PET-MAD-S 1.6 (machine-learned potential) predicts that Rb2Cu2HfS4 (C222) has a volume per atom of 24.2 Å3/atom.
r2SCAN+SOC gives Ga3InBSb5 (R3m, #160) a volume per atom of 27.9 Å3/atom.
As measured, BCl3 (P63/m) at ambient pressure has a volume of 26.21 Å³/atom (diffraction). PBEsol+D3(BJ) gives boron(III) chloride (P63/m, #176) (P = 4 GPa) a volume per atom of 18.9 Å3/atom.
DFT (PBEsol) gives Al2Co3V (P4/mmm, #123) (-2.4% uniaxial strain parallel to [001]) a volume per atom of 11.4 Å3/atom.
HISS predicts that Ti3Zr3Ge2As (P-62m, #189) (+1% biaxial strain parallel to (0001)) has a volume per atom of 17.8 Å3/atom.
GFN1-xTB (tight binding) gives In3Ga2Al2P7 (R3m) a volume per atom of 23.6 Å3/atom.
HSEsol+SOC gives Cs2GeP2 (Ibam, #72) (-3.6% biaxial strain parallel to (100)) a volume per atom of 31.8 Å3/atom.
rev-vdW-DF2 gives GaTa2Ge (R3m, #160) a volume per atom of 17.1 Å3/atom.